Calculated properties

zinc-blende CdSe in F-43m
functional: r2SCAN
average volume per atom: 28.8 A^3/atom
experiment: CdSe (P63mc): volume = 28.05 Å³/atom (diffraction)

orthorhombic NiGe in Pnma, -1.2% equibiaxial strain in (001)
functional: PBE
average volume per atom: 13.8 A^3/atom
experiment: unstrained NiGe (Pnma): volume = 13.40 Å³/atom (diffraction)

ZnHgSe₂ in P3m1
functional: PBE+D3
average volume per atom: 25.7 A^3/atom

Ge4SSe3 in Pm
functional: rev-vdW-DF2
average volume per atom: 22.8 A^3/atom

MoW₆ in R3̄, +4.5% equibiaxial strain in (0001)
functional: MACE-MPA-0 (machine-learned potential)
average volume per atom: 16.8 A^3/atom

SiSn in P3m1
functional: PET-OMat-S (machine-learned potential)
average volume per atom: 27.8 A^3/atom

InTiLa₂O₆ in R3̄
functional: SevenNet-l3i5 (machine-learned potential)
average volume per atom: 13.5 A^3/atom

Bi₃Te₂Se in P3m1
functional: PET-MAD-S 1.6+D3(BJ) (machine-learned potential)
average volume per atom: 33.1 A^3/atom

AlIn₃O₆ in R3, +1.2% equibiaxial strain in (0001)
functional: PBE
average volume per atom: 12.1 A^3/atom

Sn₂S₃Te in R3̄m, uniaxial strain ε = -1% along [112̄0]
functional: PET-OMAD-S (machine-learned potential)
average volume per atom: 25.0 A^3/atom

Pt₂Si in P6₃/mmc
functional: MACE-MPA-0 (machine-learned potential)
remark: doubtful: it relaxed to a cell whose proportions differ from the given one's by over 8%
average volume per atom: 15.0 A^3/atom
experiment: Pt2Si (I4/mmm): volume = 15.49 Å³/atom (diffraction)

chalcopyrite ZnSiAs₂
functional: PBEsol
average volume per atom: 21.4 A^3/atom

cubic ZrSrO₃ in Pm3̄m, at 6 gigapascals
functional: rigid-ion Morse (force field)
average volume per atom: 14.0 A^3/atom
experiment: ZrSrO3 (Pnma) at ambient pressure: volume = 13.79 Å³/atom (diffraction)

Cu₃AsSe₄ in I4̄2m, uniaxial strain ε = +0.75% along [001]
functional: PET-OMat-S (machine-learned potential)
average volume per atom: 22.1 A^3/atom

CuInSnO4 in Pmc21
functional: MACE-MPA-0 (machine-learned potential)
average volume per atom: 12.4 A^3/atom

ZnCo₆GeC₂ in P4/mmm, +0.8% equibiaxial strain in (001)
functional: PET-OMAD-S (machine-learned potential)
average volume per atom: 10.1 A^3/atom

HgZnSeTe in R3m
functional: rSCAN
average volume per atom: 29.0 A^3/atom

Pt₄S₂SeTe₅ in P3m1
functional: rev-vdW-DF2
average volume per atom: 23.2 A^3/atom

SnAg₃ in Pm3̄m
functional: PET-OMAD-S (machine-learned potential)
average volume per atom: 18.2 A^3/atom
experiment: SnAg3 (Pmmn): volume = 18.49 Å³/atom (diffraction)

Sn₃ScSi₄ in Pm3̄m
functional: PBE
average volume per atom: 22.3 A^3/atom

ScNbO4 in P-4m2, at 9 GPa
functional: PBEsol
average volume per atom: 10.0 A^3/atom

SiO2 in I4/mmm
functional: rigid-ion Morse (force field)
average volume per atom: 17.7 A^3/atom
experiment: SiO2 (P3221): volume = 12.54 Å³/atom (diffraction)

CsSb₂Se₆ in Fd3̄m
functional: SevenNet-0 (machine-learned potential)
average volume per atom: 33.1 A^3/atom

MgSrS₂ in P4/mmm
functional: PBEsol
average volume per atom: 22.7 A^3/atom